rhombohedral yttrium scandium indium nitride YSc2InN4 (R3m), point defect V_{Y}[0], 32-atom supercell by BLYP (remark: doubtful) => total magnetization of the cell 0.461 μB, maximum spin magnetic moment on a single atom 0.183 μB
monoclinic AlBNAs (Cm), (0 1 0)-oriented surface, slab thickness = 3.9 Å by LDA => DOS within ~0.2 eV of EF 0.441 states/eV per atom
Nb3AlC2 (P63/mmc) by PBEsol => DOS within ~0.4 eV of EF 0.284 states/eV per atom
NaCl-type potassium hydride, (0 0 1)-oriented surface, slab thickness = 16.8 Å by revPBE => E_vac − E_VBM 3.74 eV
Pd (palladium), point defect Pd_{i}[0], relative to the pure elements, supercell of 27 atoms by MACE-MPA-0 (machine-learned potential) => energy of formation 5.54 eV
orthorhombic MoSi2C3 (Imm2) by PBE => DOS within ~0.2 eV of EF 0.456 states/eV per atom
1T-HfS2 (P-3m1), sheet, 2 layers by PBE+D3(BJ) => hole eff. mass (directional harmonic avg.) 0.259 m₀
triclinic MnSb2F12 (P-1), free-standing 2D crystal, 1-layer by r2SCAN+rVV10 => EA 5.61 eV
wurtzite HgS (P63mc), (11-20) surface, 8.3 Å film by PET-MAD-S 1.6 (machine-learned potential) => surface energy σ 0.20 J/m²
trigonal Hg3Cd3SSe5 (P3m1), point defect S_{Hg}[0] (site 2 of 3), 36-atom supercell by PBE0 => calculated widest gap in the density of states around EF 1.698 eV, calculated HOMO-LUMO gap 1.698 eV
cubic AlF3 (aluminium trifluoride) (Pm-3m), point defect Li_{i}[0], 32-atom supercell by PBEsol (remark: doubtful) => total magnetization of the cell 0.398 μB, maximum spin magnetic moment on a single atom 0.008 μB
CdSe (Fm-3m) by PBE => polycrystalline longitudinal elastic wave velocity vl 3.820 km s⁻¹, transverse elastic wave velocity in the polycrystal 2.031 km s⁻¹, elastic Debye temperature θD 235.3 K [experiment: CdSe (P63mc): longitudinal speed of sound 3.57 km/s (single crystal, low temperature, resonant Brillouin scattering), transverse speed of sound 1.622 km/s (polycrystal, 295 K, ultrasonic pulse-echo), Debye temperature 181 K]
cubic zinc monosulfide, (1 1 0)-oriented surface, slab thickness = 7.6 Å by PBEsol => surface energy σ 0.52 J/m²
Nb2AsP (Imm2) by SevenNet-0 (machine-learned potential) => ΔEf -0.78 eV/atom
orthorhombic titanium tantalum silicide TiTaSi4 (Amm2) by PBEsol => a-axis lattice constant 3.574 Å, length of lattice vector b 3.528 Å, lattice constant c 13.55 Å
monoclinic calcium lanthanum copper germanide CaLaCu4Ge4 (C2/m), point defect V_{Cu}[0] (site 2 of 2), 30-atom supercell by PBE => mean outward relaxation of the nearest neighbours around the defect -0.087 Å, maximum host-atom displacement Δr_max 0.103 Å
rhombohedral lead tin selenide PbSnSe2 (R-3m), point defect In_{Pb}, 1 out of 7 by PBE (remark: doubtful) => total magnetization of the cell 0.197 μB, maximum spin magnetic moment on a single atom 0.034 μB
CdPd7Si4 (Cm), far pair by r2SCAN (remark: doubtful: the cells may differ in a second way, such as a distortion that only some of them made, so their differences needn't come from the stated change) => a-axis lattice constant 12.69 Å, length of lattice vector b 7.087 Å, lattice constant c 11.26 Å, closest separation of the Cd atom pair 2.853 Å
FeSb (P63/mmc), (11-20) surface, 6.0 Å film by PBE => surface energy σ 1.27 J/m²
tetragonal Hg3S2Se (I-4m2), (1 0 0)-oriented surface, slab thickness = 6.3 Å by PBE => E_vac − E_VBM 5.35 eV
Nb4TaC2N3 (Pm) by r2SCAN => calculated band gap Eg 0.00 eV
monoclinic Zn6S2Se3Te (Pm), point defect P_{Se} (site 3 of 3), 1 out of 6 by LDA => calculated widest gap in the density of states around EF 0.836 eV, calculated HOMO-LUMO gap 0.000 eV
orthorhombic GaIn2NAs2 (Imm2), (1 0 0)-oriented surface, slab thickness = 7.8 Å by PBE => E_vac − E_VBM 4.91 eV
Ni2In3 (P-3m1), (0001) surface, 5.4 Å film by PBE => nearest-neighbor distance averaged over all atoms 2.699 Å, vertical distance between the film's topmost and bottommost nuclei 3.793 Å, separation of the closest pair of atoms 2.687 Å